zinc-blende ZnSe, +1% uniaxial strain along [001] | GGA-PBEsol | atomic volume: 22.5 Å³/atom; vs experiment: unstrained ZnSe (F-43m): volume = 22.55 Å³/atom (diffraction)
delafossite CuAlO2 in R-3m | LDA (VWN) | calculated bandgap energy: 1.98 eV
zinc-blende CdTe in F-43m, #216, -3% uniaxial strain along [001] | r²SCAN | hole effective mass mh* harmonically averaged over directions: 0.202 m₀ | strain-induced change in total energy: 2.273 meV per atom | applied uniaxial stress (σ > 0 for tension): -0.652 GPa; vs experiment: unstrained CdTe (F-43m): hole mass = 0.72 m_e
zinc-blende ZnS | AM05 | atomic volume: 19.7 Å³/atom; vs experiment: volume = 19.78 Å³/atom (diffraction)
LaLuS2 in P4/mmm | GGA-PBEsol | density ρ: 7.190 g/cc | average nearest-neighbour interatomic distance: 2.792 angstrom | mean La–neighbor distance (6 nearest neighbors): 2.795 angstrom | mean Lu–neighbor distance (6 nearest neighbors): 2.795 angstrom
CsCl-type RhIn in Pm-3m | rev-vdW-DF2 | density of states N(E) averaged over approximately EF ± 0.2 eV: 0.577 states/eV per atom | mean Fermi speed: 3.789 10⁵ m/s | orientationally averaged unscreened plasma frequency: 4.893 eV | (ρλ)_avg over directions: 11.97 10⁻¹⁶ Ω m²
antifluorite Na2Te, at 6 GPa | GGA-PBEsol | G_Hill: 11.32 GPa | Young's modulus E in the Hill approximation: 31.27 GPa | elastic stiffness constant C11: 56.49 GPa | elastic stiffness constant C12: 37.49 GPa | elastic stiffness constant C44: 12.73 GPa
zinc-blende InP, at 2 GPa | GGA-PBEsol | polycrystalline Poisson's ratio ν (Hill average): 0.315 | vL (polycrystal): 4.917 km/s | transverse elastic wave velocity in the polycrystal: 2.556 km/s | Debye temperature (elastic): 292.7 K; vs experiment: InP (zincblende, F-43m): Poisson's ratio = 0.37 (single crystal, 300 K, stress and strain within (111) plane, derived from measured elastic constants, ultrasound velocity); InP (zincblende, F-43m) at ambient pressure: longitudinal speed of sound = 5.13 km/s (300 K), transverse speed of sound = 3.103 km/s (300 K, one of two shear modes), Debye temperature = 321 K (0 K)
w-AlN, +0.5% biaxial strain in the (0001) plane | PET-MAD-S 1.6 (machine-learned potential) | strain-induced change in total energy: 0.711 meV per atom | mean in-plane stress σ∥ (positive = tensile): 2.169 GPa
BPSe4 in I-4, #82 | PET-OMAD-S (machine-learned potential) | bulk elastic modulus: 28 GPa
SrAgTeF in P4/nmm, #129 | GGA-PBEsol | elastic stiffness constant C13: 42.47 GPa | elastic stiffness constant C33: 59.97 GPa | elastic stiffness constant C44: 27.41 GPa | polycrystalline Poisson's ratio ν (Hill average): 0.310 | vL (polycrystal): 3.607 km/s | transverse elastic wave velocity in the polycrystal: 1.893 km/s
fcc Al | GGA-PBE | density of states N(E) averaged over approximately EF ± 0.4 eV: 0.423 states/eV per atom